{"compound": "Ge2Sb2Se2Te3", "space_group": "Cm, no. 8", "method": "DFT (r2SCAN)", "ΔHf [eV atom⁻¹]": -0.08}
{"compound": "HfSSe", "system": "atomically thin sheet", "method": "vdW-DF-C09", "remark": "doubtful", "ionisation energy [eV]": 5.89}
{"compound": "ReMoTe4", "space_group": "P-6m2", "method": "PW91", "mean density of states in a window of roughly ±0.2 eV centred on EF [states/eV per atom]": 0.624}
{"compound": "Ag3Cu3Sn2", "space_group": "Pmm2, no. 25", "method": "DFT (PBEsol)", "remark": "without LO-TO splitting", "ω_max(Γ) [cm^-1]": 187}
{"compound": "In5NAs4", "space_group": "R3m, no. 160", "method": "MACE-MPA-0 (machine-learned potential)", "V/N [A^3/atom]": 26.7}
{"compound": "moissanite-6H (carborundum)", "experiment": "electron mass 0.69 m_e (6H)", "method": "DFT (PBEsol)", "remark": "doubtful: the k-points may have missed a band edge, or a crossing of bands", "electron effective mass m* [m₀]": 0.49}
{"compound": "Cs2NiO2", "space_group": "I4/mmm", "system": "-2.4% biaxial strain in the (001) plane", "method": "SevenNet-l3i5+D3(BJ) (machine-learned potential)", "V/N [A^3/atom]": 25.5}
{"compound": "Zn2BiNbN4", "space_group": "Pm, no. 6", "method": "PET-OMAD-S (machine-learned potential)", "bulk modulus B [GPa]": 131}
{"compound": "RuCoGaAl", "space_group": "P4mm, no. 99", "method": "revPBE", "mean density of states in a window of roughly ±0.2 eV centred on EF [states/eV per atom]": 0.596, "mean Fermi velocity ⟨vF⟩ [10⁵ m/s]": 3.579}
{"compound": "tetragonal potassium metaniobate", "method": "GW (G0W0 from LDA)", "theoretical energy band gap [eV]": 2.89}
{"compound": "Al2SeS", "space_group": "Pmn21, no. 31", "method": "PET-MAD-S 1.6 (machine-learned potential)", "V/N [A^3/atom]": 24.7}
{"compound": "Si8C7Ge", "space_group": "P3m1, no. 156", "method": "rev-vdW-DF2", "unit cell dimension a [Å]": 3.067, "cell length c [Å]": 23.42, "crystallographic density Dx [g/cm3]": 3.320, "mean nearest-neighbor separation [Å]": 1.923, "shortest Ge–neighbor distance in the first coordination shell [Å]": 2.505, "first-shell Ge bond distance (max.) [Å]": 2.505}
{"compound": "SrCaPb2O6", "space_group": "I-42m, no. 121", "method": "DFT (PBEsol)", "theoretical min. direct gap [eV]": 0.222}
{"compound": "Ru2CoNiAl4", "space_group": "Cmmm, no. 65", "method": "DFT (LDA)", "theoretical energy band gap [eV]": 0.00}
{"compound": "HfZr3O8", "space_group": "Pmmm, no. 47", "system": "at 3 GPa", "method": "DFT (PBE)", "theoretical min. direct gap [eV]": 3.416}
{"compound": "MnCoSn2", "space_group": "P2/m", "method": "DFT (PBEsol)", "⟨dNN⟩ (Mn site, 10-fold coordination) [Å]": 2.636}
{"compound": "alpha-gallia", "system": "+1.2% biaxial strain in the (0001) plane", "method": "DFT (r2SCAN)", "εzz (z normal to the (0001) plane) [%]": -0.876}
{"compound": "BiSbS3", "space_group": "R3m, no. 160", "method": "PBE+D3(BJ)", "elastic stiffness constant C33 [GPa]": 39.82, "elastic stiffness constant C44 [GPa]": 23.74}
{"compound": "NaSbTe2", "space_group": "R-3m, no. 166", "system": "+3.6% uniaxial strain along [0001], other dimensions held", "method": "PBE+D3(BJ)", "remark": "doubtful", "mh* (harmonic average over directions) [m₀]": 0.549}
{"compound": "TaW2Mo", "space_group": "P2/m, no. 10", "system": "+2% uniaxial strain along [010]", "method": "EAM (force field)", "E_strain [meV atom⁻¹]": 6.585, "uniaxial stress (tension positive) [GPa]": 6.510}
{"compound": "BaB2S4", "space_group": "Cc", "method": "HSE06@PBE", "theoretical min. direct gap [eV]": 3.742}
{"compound": "alpha-elemental tin", "space_group": "Fd-3m, no. 227", "experiment": "volume 34.19 Å³/atom (diffraction)", "method": "DFT (PBE)", "V/N [A^3/atom]": 36.8}
{"compound": "Sn3Si3C2Ge4", "space_group": "Pmm2, no. 25", "method": "DFT (r2SCAN)", "unit cell dimension a [Å]": 3.794, "lattice parameter b [Å]": 3.877, "cell length c [Å]": 16.35, "crystallographic density Dx [g/cm3]": 5.212, "mean nearest-neighbor separation [Å]": 2.307, "shortest Ge–neighbor distance in the first coordination shell [Å]": 2.364}
{"compound": "AuCu3In4", "space_group": "P2/m, no. 10", "method": "PET-OMAD-S (machine-learned potential)", "isotropic shear modulus μ (Hill approximation) [GPa]": 13.25, "Young's modulus (Voigt–Reuss–Hill average) [GPa]": 37.69}
{"compound": "Co4NiSi10", "space_group": "R-3m, no. 166", "system": "+2.4% biaxial strain in the (10-10) plane", "method": "DFT (LDA)", "remark": "doubtful", "E_strain [meV atom⁻¹]": 13.74}
{"compound": "tetragonal barium titanium oxide", "method": "DFT (LDA)", "remark": "doubtful: it includes the strain energy of another functional's geometry", "relative total energy (Amm2 phase taken as zero) [meV atom⁻¹]": -0.58}
{"compound": "rock-salt magnesium telluride", "method": "PET-OMAD-S (machine-learned potential)", "bulk modulus B [GPa]": 53}
{"compound": "Pb2HfTiO6", "space_group": "I4mm, no. 107", "method": "DFT (PBEsol)", "V/N [A^3/atom]": 13.2}
{"compound": "LaFe4P12", "space_group": "Im-3, no. 204", "system": "+2.25% biaxial strain in the (001) plane, other dimensions held", "experiment": "unstrained LaFe4P12 (LaFe4P12 type, Im-3): band gap 0 eV (a metal, no gap)", "method": "rev-vdW-DF2", "theoretical energy band gap [eV]": 0.00}
{"compound": "BaSrTi2O6", "space_group": "P4/mmm", "system": "+1.5% biaxial strain in the (001) plane, other dimensions held", "method": "DFT (LDA)", "electron effective mass m* [m₀]": 0.55}
{"compound": "In6P5As", "space_group": "Pm", "system": "+1% biaxial strain in the (001) plane", "method": "hybrid DFT (HSE06)", "theoretical energy band gap [eV]": 1.17}
{"compound": "ZrTi3O8", "space_group": "P-4m2", "system": "+3% uniaxial strain along [001]", "method": "DFT (PBE)", "unit cell dimension a [Å]": 3.824, "cell length c [Å]": 10.28, "crystallographic density Dx [g/cm3]": 4.007, "mean nearest-neighbor separation [Å]": 1.977, "shortest Zr–neighbor distance in the first coordination shell [Å]": 2.023, "first-shell Zr bond distance (max.) [Å]": 2.243}